Simulation summary

VRu (#74)
functional: PBEsol
formation energy: -0.21 eV atom⁻¹

MgAs4Se8 (#12)
functional: rev-vdW-DF2
remark: doubtful: the cells may differ in a second way, such as a distortion that only some of them made, so their differences needn't come from the stated change
formation energy: -0.14 eV atom⁻¹

TaIrGe (#111)
functional: HSE06
formation energy: -0.55 eV atom⁻¹

Cu4ZrSnS6 (#8)
functional: LDA
remark: doubtful: it includes the strain energy of another functional's geometry
formation energy: -0.64 eV atom⁻¹

Ni5CdP (#123)
functional: r2SCAN+rVV10
formation energy: -0.20 eV atom⁻¹

KBe2BO3F2 (#155)
functional: SCAN
remark: doubtful: it includes the strain energy of another functional's geometry
formation energy: -3.10 eV atom⁻¹

MgAu2Zn6 (#12)
functional: HSE06
remark: doubtful: it includes the strain energy of another functional's geometry
formation energy: -0.17 eV atom⁻¹

Sr2Fe2OSe2F2 (#139), magnetic ordering: ferromagnetic
functional: PBEsol
formation energy: -1.99 eV atom⁻¹

CaPbTeO6 (#149)
functional: MACE-MPA-0 (machine-learned potential)
formation energy: -1.67 eV atom⁻¹

Hf3InC (Cmcm)
functional: r²SCAN
formation energy: -0.66 eV atom⁻¹

ZrCo2Sb (#194)
functional: r²SCAN
formation energy: -0.32 eV atom⁻¹

ordered CGe0.25Si1.75 (#156)
functional: optPBE-vdW
remark: doubtful: it includes the strain energy of another functional's geometry
formation energy: 0.66 eV atom⁻¹

CaTiN2O8 (#147)
functional: PBEsol
formation energy: -1.31 eV atom⁻¹

AuCuSnTe3 (P21/m)
functional: HSE06
remark: doubtful: it includes the strain energy of another functional's geometry
formation energy: -0.08 eV atom⁻¹

SrPdBi2O6 (#146)
functional: LDA
formation energy: -1.69 eV atom⁻¹

PbSnHgTe3 (#44)
functional: PET-OMat-S (machine-learned potential)
formation energy: -0.23 eV atom⁻¹

Sr2ZnBN3 (#123)
functional: r²SCAN
formation energy: -0.71 eV atom⁻¹

BaSrIn2P2 (P-3m1)
functional: MS-PBEl
formation energy: -0.65 eV atom⁻¹

Sc3Ni (#63)
functional: PBEsol
formation energy: -0.25 eV atom⁻¹

Sr3TiGeO7 (I4mm)
functional: MACE-MPA-0+D3(BJ) (machine-learned potential)
formation energy: -2.98 eV atom⁻¹

FeCoGa (#156)
functional: LDA
formation energy: -0.22 eV atom⁻¹

Co2AgSn4 (#166)
functional: LAK
remark: doubtful: it includes the strain energy of another functional's geometry
formation energy: 0.30 eV atom⁻¹

Zr3PtNiZnAl3 (P-6)
functional: WC
remark: doubtful: it includes the strain energy of another functional's geometry
formation energy: -0.74 eV atom⁻¹

TiSb (#198)
functional: PBEsol
formation energy: -0.57 eV atom⁻¹
experiment: TiSb (P63/mmc): formation enthalpy -127 kJ/mol (give or take 0.025, at 298 K, by direct synthesis calorimetry)